First-principles data

According to GGA-PBEsol, Cd3Zn2SSe4 (R3m) has a volume of 25.2 Å³ per atom.
At the GGA-PBEsol level, Pb2ZrHfO6 (P4mm) shows a density of 9.115 g/cm³, a mean distance to the nearest neighbour of 2.134 Å, a lattice constant a of 4.107 Å, a lattice constant c of 8.425 Å and a mean distance from the Hf site to its first shell of neighbours of 1.969 Å.
According to rev-vdW-DF2, HfS$_2$ (P$\bar{6}$m2) has a volume of 22.5 Å³ per atom.
At the PET-OMat-S+D3(BJ) (machine-learned potential) level, CO$_2$ (P4$_2$/mnm) (under 1 GPa pressure) shows a volume of 13.8 Å³ per atom. In experiments on CO2 (Pa-3) at ambient pressure, the volume is 14.82 Å³/atom (150 K, diffraction).
According to r²SCAN, SbGaO$_2$Se (P4mm) has a volume of 16.5 Å³ per atom.
According to LDA, In3AlB8 (P6/mmm) has a density of states within about 0.4 eV of the Fermi level of 0.286 states/eV per atom.
At the G0W0+BSE level, LiZn$_2$ScO$_4$ (I$\bar{4}$2m) shows a refractive index at 589 nm with excitons of 1.953.
At the GGA-PBEsol level, double perovskite Ca$_2$CoTeO$_6$ (AFM stacking of FM (001) layers) shows a volume of 11.6 Å³ per atom.
At the GGA-PBEsol level, InBi (P6$_3$/mmc) shows a formation energy of 0.07 eV per atom.
At the r2SCAN+D3(BJ) level, SiI$_3$At (Pmn2$_1$) (under 6 GPa pressure) shows a hole mass (harmonic mean over directions) of 0.619 m_e.
According to r²SCAN, In3AlSb4 (P2/m) (remark: doubtful: it includes the strain energy of another functional's geometry) has an energy relative to the C2/m order with 42% unlike pairs of 2.193 meV/atom.
At the GGA-PBEsol level, Sr$_2$Rh$_4$NiSn$_3$ (P$\bar{4}$m2) shows a density of 8.110 g/cm³, a mean distance to the nearest neighbour of 2.734 Å, a lattice constant a of 4.354 Å, a lattice constant c of 10.82 Å and a mean distance from the Sn site to its first shell of neighbours of 2.595 Å.
According to GGA-PBEsol, ordered Cd$_{0.4}$Hg$_{0.2}$Mg$_{0.4}$S$_{0.8}$Se$_{0.2}$ (C2) (50% unlike-species pairs, C2 ordering) has a formation energy of -0.76 eV per atom.
At the HSE03 level, MnFe$_8$Ni$_3$ (Pmmm) (under 2.5 GPa pressure) shows a volume of 12.1 Å³ per atom.
At the LDA level, Si$_5$Se$_5$S (Cm) shows a formation energy of -0.17 eV per atom.
At the rMS-RPBEl level, cubic Hf3N4 (I-43d) (+1.5% biaxial strain in the (110) plane) shows an energy relative to the unstrained cell of 5.501 meV/atom and a mean in-plane stress, positive in tension of 5.464 GPa.
At the LDA level, rock-salt TiC (Fm$\bar{3}$m) (-1% axial strain in the [110] direction) shows a density of states within about 0.2 eV of the Fermi level of 0.153 states/eV per atom and a mean Fermi velocity of 5.426 10⁵ m/s.
At the PBEsol+DMFT level, TiNiGe$_4$ (F222) shows a largest lasting moment of a d shell in the paramagnet of 0.126 μB, a largest instantaneous moment of a d shell of 1.630 μB and a mass enhancement of the quasiparticles of 1.141.
At the vdW-DF-C09 level, PbHg2ZnTe4 (I-4) shows a volume of 34.9 Å³ per atom.
According to MS2, GeSe$_2$ (P3$_1$21) has an electron effective mass of 0.48 electron masses.
According to SG4, RuCoNi2Al6 (P3m1) has a volume of 13.9 Å³ per atom.
At the PBEsol+DMFT level, Cr$_3$Co (Pm$\bar{3}$n) (using the Cr$_3$Pd cell parameters) shows a largest lasting moment of a d shell in the paramagnet of 0.561 μB, a largest instantaneous moment of a d shell of 2.147 μB and a mass enhancement of the quasiparticles of 1.679.
According to r2SCAN+SOC, M-Nb$_2$O$_5$ (I4/mmm) (+2% axial strain in the [110] direction) has an energy relative to the unstrained cell of 4.586 meV/atom and a uniaxial stress, positive in tension of 4.872 GPa.
At the PET-OMat-S (machine-learned potential) level, NbIr$_2$Al$_3$ (P4/mmm) shows a bulk modulus of 188 GPa.